First-principles data

At the PBE level, the (110) surface of MoB4 in Immm (5.1 Å film) shows a WF of 4.90 eV.
At the PBE+D3(BJ) level, a nanosheet of SnCuO2 in P4mm, No. 99 (1-layer slab) shows a WF of 5.10 eV.
At the vdW-DF-cx level, the (110) AlRu2Nb surface in Fm-3m, No. 225 (6.4 Å thick film) shows a WF of 4.43 eV.
Experimentally, PdCoO2 (R-3m) has a work function of 7.8 eV (single crystal, (0001) face, scanning tunnelling microscopy). According to PBE, the (11-20) surface of delafossite PdCoO2 in R-3m (7.0 Å film) has a WF of 4.43 eV.
Experimentally, CuO (tenorite, C2/c) has a work function of 5.3 eV. According to PBE+U, the (101) CuO surface in P4_2/mmc, No. 131 (5.1 Å thick film) has a WF of 5.26 eV.
In experiments on HfN (Fm-3m), the work function is 3.7 eV. According to PBEsol, the (001) rock-salt HfN surface in Fm-3m, No. 225 (15.9 Å thick film) has a WF of 2.40 eV.
According to r²SCAN, the (11-20) WNb2CN2 surface in P3m1, No. 156 (7.4 Å thick film) has a WF of 4.28 eV.
According to PBE, the (10-10) TaZrC2 surface in R-3m, No. 166 (3.7 Å thick film) has a WF of 3.18 eV.
According to r²SCAN, the (100) surface of NbWSi4 in Cmmm (9.1 Å film) has a WF of 4.14 eV.
Experiment gives WSi2 (I4/mmm) a work function of 4.62 eV. According to PBEsol, the (001) α-WSi2 surface (11.7 Å thick film) has a WF of 4.51 eV.
According to PBEsol, the (110) SnPdTh surface in F-43m, No. 216 (7.1 Å thick film) has a WF of 3.57 eV.
At the rev-vdW-DF2 level, the (001) surface of C54 TiGe2 in Fddd (10.9 Å film) shows a WF of 4.34 eV.
At the LDA level, the (11-20) PdTeSe surface in P3m1, No. 156 (7.9 Å thick film) shows a WF of 4.83 eV.
According to r2SCAN+rVV10, the (110) B2 GaCo surface in Pm-3m, No. 221 (8.2 Å thick film) has a WF of 4.99 eV.
According to LDA, the (100) surface of PtPdSi2 in Pmn21 (7.1 Å film) has a WF of 5.04 eV.
According to PBE, the (111) surface of atokite (SnPd3) (9.3 Å thick film) has a WF of 4.73 eV.
According to r²SCAN, the (110) Al3CoTi2 surface in P4mm, No. 99 (4.1 Å thick film) has a WF of 4.04 eV.
According to LDA, the (001) BiGa surface in P4/nmm, No. 129 (18.8 Å thick film) has a WF of 4.61 eV.
At the r²SCAN level, the (010) GaInAl2Te3Se surface in Immm, No. 71 (8.8 Å thick film) shows a WF of 4.37 eV.
According to rev-vdW-DF2, a nanosheet of Hf3S2Se2Te2 in C2/m, No. 12 (2-layer) has a WF of 5.12 eV.
According to PBE, a (110)-cut slab of CuY (roughly 7 angstroms thick) has a WF of 3.19 eV.
According to PBEsol, the (11-20) RhF3 surface in R-3c, No. 167 (7.3 Å thick film) has a WF of 6.90 eV.
At the PBEsol level, a (001)-cut slab of NiSi (~14 Å thick, outermost Ni replaced by Co) shows a WF of 4.59 eV.
According to PBEsol, the (11-20) Bh PtCo surface in P-6m2, No. 187 (8.0 Å thick film) has a WF of 5.10 eV.
According to RPBE, the (11-20) Al3Cu4 surface in R-3m, No. 166 (4.0 Å thick film) has a WF of 4.07 eV.
At the PBE level, the (010) VWO4 surface in Cmmm, No. 65 (10.1 Å thick film) shows a WF of 5.32 eV.
At the optB88-vdW level, a nanosheet of TiPBr in Pmmn, No. 59 (1-layer slab) shows a WF of 5.71 eV.
According to PBE, the (010) FeCo surface in Cmmm, No. 65 (6.0 Å thick film) has a WF of 3.90 eV.
At the PBE+D3 level, a nanosheet of GaTlSeTe in P-3m1, No. 164 (3-layer) (remark: doubtful) shows a WF of 4.70 eV.
According to rSCAN, the (001) surface of beta-SbO2 in C2/c (9.1 Å film) has a WF of 6.65 eV.
At the LDA level, a nanosheet of PbGeCTe in R3m, No. 160 (1-layer slab) (remark: doubtful) shows a WF of 3.41 eV.
At the PW91 level, the (001) SnRh surface in P2_13, No. 198 (5.1 Å thick film) shows a WF of 4.52 eV.